ordered HgS0.5Se0.5 (P-4m2), constrained to the Cd2SSe lattice by r2SCAN (remark: without LO-TO splitting) => highest Γ-point phonon frequency 261 cm-1
zinc-blende GaAs (F-43m), +3.6% uniaxial strain along [111] by LDA (remark: without LO-TO splitting) => highest Γ-point phonon frequency 269 cm-1 [expt.: unstrained GaAs (F-43m): highest zone-centre phonon 268.2 cm⁻¹ (far-infrared ellipsometry)]